Simulation summary

PBEsol predicts that Ba₃ZrTi₂O₉ (P4mm, #99) (+2.4% uniaxial strain along [100]) (remark: doubtful) has a m_h* (harmonic average over directions) of 1.282 m_e.
MS2 gives GaAlP₂ (P3m1, #156) a lowest optical phonon frequency at Γ (imaginary shown as negative) of 92.59 cm⁻¹.
PW91 gives Al₄Sb₃Bi (P4̄m2, #115) a m_h* (harmonic average over directions) of 0.110 m_e.
In experiments on MgZnO2 (alloy, P63mc), the band gap is 4.5 eV (film). PBE gives MgZnO₂ (P4/mmm, #123) (-0.8% uniaxial strain along [110]) a computed electronic band gap of 1.45 eV.
PBE predicts that zinc-blende BP (F-43m) has an energy difference ΔE with respect to the wurtzite phase of -11.17 meV per atom.
PET-MAD-S 1.6 (machine-learned potential) gives MoP (P-6m2) a lowest optical phonon frequency at Γ (imaginary shown as negative) of 341.9 cm⁻¹.
As measured, SnS (Pnma) has a shear modulus of 23.1 GPa (at room temperature, from the speeds of sound, on a sintered polycrystal), a Young's modulus of 39.6 GPa (ultrasonic pulse echo) and a Poisson's ratio of 0.37 (ultrasonic pulse echo). LDA gives α-tin monosulfide (Pnma, #62) a G_VRH of 26.21 GPa, an aggregate Young's modulus Y (VRH) of 65.16 GPa and a Poisson's ratio (Hill) of 0.243.
PBEsol gives TiTa (Cmmm, #65) (-2.4% uniaxial strain along [100]) an electronic DOS g(E_F) of 1.648 states/eV per atom, a Fermi velocity averaged over the Fermi surface of 3.804 10⁵ m/s, an elastic strain energy of 2.429 meV per atom and a longitudinal stress in uniaxial tension (+) or compression (−) of -2.097 GPa.
LDA predicts that ZrGeSi₂O₈ (P2/m, #10) (+2% biaxial strain in the (100) plane) has an electron effective mass of 0.61 m_e.
PBEsol+D3(BJ) predicts that Zn₂HgS₂Se (Cm, #8) (remark: without LO-TO splitting) has a maximum zone-center phonon frequency (no LO-TO splitting) of 359 cm⁻¹.
LDA predicts that Ge₅SiN₈ (I4̄, #82) (-2.4% biaxial strain in the (001) plane) (remark: doubtful) has a m_h* (harmonic average over directions) of 1.415 m_e.
Experimentally, MnPd (CuAuI type, P4/mmm) has an ordered moment of 4.4 μB (for Mn, 298 K, neutron diffraction). PBE gives L10 MnPd (P4/mmm, #123) (remark: not the ground state) an average DOS within approximately ±0.2 eV of the Fermi level of 0.384 states/eV per atom, a Fermi velocity averaged over the Fermi surface of 6.309 10⁵ m/s, a spin polarization P close to the Fermi level of -34.20 % and a maximum site-projected spin moment of 3.936 μB.
PBE gives WTeCrO₉ (P3m1, #156) an atomic volume of 13.3 Å3/atom.
WC gives beryllium (P6₃/mmc, #194) (remark: without LO-TO splitting) a maximum zone-center phonon frequency (no LO-TO splitting) of 686 cm⁻¹.
RPBE predicts that Hg2ZnCd3SSe5 (P3m1) has an atomic volume of 30.0 Å3/atom.
MACE-MPA-0 (machine-learned potential) gives Ag₂CuIn (I4̄m2, #119) (remark: without LO-TO splitting) a maximum zone-center phonon frequency (no LO-TO splitting) of 153 cm⁻¹.
r2SCAN gives LiInPBr (R3m, #160) a computed minimum direct band gap of 1.663 eV.
PBE predicts that Ti₄NbN₅ (C2/m, #12) (+2.25% biaxial strain in the (100) plane) has an a-axis lattice constant of 9.973 angstrom, a b-axis lattice constant of 3.094 angstrom, a unit-cell edge length c of 7.602 angstrom, a density of 5.809 g cm⁻³, an average nearest-neighbor distance of 2.127 angstrom and a min. Nb–1NN distance of 2.177 angstrom.
PBE predicts that InGaN₂ (P3m1, #156) (at 6 GPa) has an a-axis lattice constant of 3.350 angstrom, a unit-cell edge length c of 5.500 angstrom, a density of 6.603 g cm⁻³, an average nearest-neighbor distance of 1.992 angstrom and an average distance from the Ga site to its 4 nearest neighbors of 1.996 angstrom.
PBEsol predicts that GaAl₂AsSb₂ (Imm2, #44) has an a-axis lattice constant of 4.247 angstrom, a b-axis lattice constant of 12.72 angstrom, a unit-cell edge length c of 5.983 angstrom, a density of 4.545 g cm⁻³, an average nearest-neighbor distance of 2.532 angstrom and a min. As–1NN distance of 2.463 angstrom.
PBE+D3(BJ) gives HfTaS₂Se₂ (Pm, #6) (+3% biaxial strain in the (100) plane) an a-axis lattice constant of 5.861 angstrom, a b-axis lattice constant of 3.606 angstrom, a unit-cell edge length c of 6.272 angstrom, a density of 7.285 g cm⁻³, an average nearest-neighbor distance of 2.545 angstrom and a min. Se–1NN distance of 2.610 angstrom.
WC predicts that GaAl₄P₅ (Imm2, #44) has an atomic volume of 20.5 Å3/atom.
revPBE predicts that bcc nickel (remark: doubtful: the cell is unstable against strain in DFT) has a second-order elastic constant C11 of 131.7 GPa, a second-order elastic constant C12 of 200.1 GPa and a second-order elastic constant C44 of 146.3 GPa.
GW (G₀W₀@PBE) gives HfNF (F4̄3m, #216) a computed electronic band gap of 5.27 eV.
PBE gives Ga₂InC₂ (I4/mmm, #139) an average DOS within approximately ±0.2 eV of the Fermi level of 0.436 states/eV per atom.
PET-OMAD-S+D3(BJ) (machine-learned potential) gives InGa₂AlAs₄ (P4̄m2, #115) (-2.4% uniaxial strain along [100]) a lowest optical phonon frequency at Γ (imaginary shown as negative) of 45.73 cm⁻¹.
HSEsol predicts that WPtSe₄ (P2/m, #10) has a computed electronic band gap of 0.00 eV.
PBE gives MnCoP (Pnma) (-2.25% biaxial strain in the (001) plane, other dimensions held) an average DOS within approximately ±0.4 eV of the Fermi level of 0.511 states/eV per atom, a spin polarization P close to the Fermi level of -15.33 %, a maximum site-projected spin moment of 2.589 μB and a mean in-plane normal stress in the tension-positive convention of -11.10 GPa.
GLLB-SC gives SnZnO2 (P4mm) (at 6 GPa) a computed electronic band gap of 1.53 eV.
MACE-MPA-0+D3(BJ) (machine-learned potential) predicts that Hf₂SSe₃ (P3m1, #156) (-1.5% biaxial strain in the (0001) plane) has a lowest optical phonon frequency at Γ (imaginary shown as negative) of 24.44 cm⁻¹.
PBEsol predicts that HfTi₃Si₄ (Pmmm, #47) (+1% uniaxial strain along [010]) has an average DOS within approximately ±0.2 eV of the Fermi level of 0.566 states/eV per atom, an elastic strain energy of 0.433 meV per atom and a longitudinal stress in uniaxial tension (+) or compression (−) of 0.839 GPa.
PBEsol gives TiMo₂WS₈ (P3m1, #156) an average DOS within approximately ±0.4 eV of the Fermi level of 0.129 states/eV per atom.